hexagonal CsMgCl3, +1% biaxial strain in the (0001) plane, other dimensions held / r²SCAN / calculated smallest direct gap: 5.836 eV [observed: unstrained CsMgCl3 (P63/mmc): band gap = 8.5 eV]
tetragonal GeSi5 in I-4m2 / GW (G0W0@PBE) / calculated smallest direct gap: 1.102 eV
trigonal Ge2Sb2Se5 in P-3m1 / rev-vdW-DF2 (remark: doubtful: the gap is so narrow that the bands may be crossed or inverted) / calculated smallest direct gap: 0.087 eV
orthorhombic YInAlN3 in Imm2 / GGA-PBE / calculated smallest direct gap: 1.365 eV
orthorhombic ordered Mg0.5Cd0.5F2 in Cmmm, +1% biaxial strain in the (001) plane, other dimensions held / HSE06@PBE / calculated smallest direct gap: 6.451 eV
rhombohedral TiSnO4 in R-3m / GGA-PBEsol / calculated smallest direct gap: 1.540 eV
rhombohedral BiAlO3 in R3m, +1.5% biaxial strain in the (0001) plane, other dimensions held / GGA-PBEsol / calculated smallest direct gap: 2.933 eV
zinc-blende AlAs in F-43m / GW (G0W0@PBE) / calculated smallest direct gap: 2.465 eV [observed: smallest direct gap = 3.02 eV]